First-principles data

tetragonal SrNbNiAs2 (I-4m2, #119)
functional: DFT-PBEsol
computed E_gap: 0.00 eV

tetragonal Cs2AsCl5 (I4mm, #107)
functional: M06-SX
computed E_gap: 4.45 eV

monoclinic Sr2LaYAg2Se6 (Cm, #8), same cell size and shape as Sr2YLuAg2Se6
functional: DFT-HSE06
computed E_gap: 1.32 eV

B2 PdAl
functional: vdW-DF3-opt2
computed E_gap: 0.00 eV

trigonal KLiZnTe2 (P3m1, #156)
functional: DFT-PBEsol
computed E_gap: 0.78 eV

Ga2Al4P5As (P3m1)
functional: DFT-HSE06
computed E_gap: 2.06 eV

HfTiCSb (P63mc)
functional: DFT-HSE06
computed E_gap: 0.00 eV

orthorhombic BaSe3 (Cmcm, #63)
functional: DFT-HSE06
computed E_gap: 1.09 eV
experiment: BaSe3 (P-421m): band gap 1.6 eV (powder, optical absorption edge)

tetragonal CaGa6 (P4/mmm, #123), same cell size and shape as SrGa6
functional: HSEsol
computed E_gap: 0.00 eV

rhombohedral Y6MoO12 (R-3, #148)
functional: DD-RSH-CAM+SOC
computed E_gap: 4.78 eV

tetragonal LiCo2GaO4 (I-42m, #121)
functional: DFT-HSE06
computed E_gap: 2.91 eV

SrHOCl (P63mc)
functional: DFT-HSE06
computed E_gap: 6.60 eV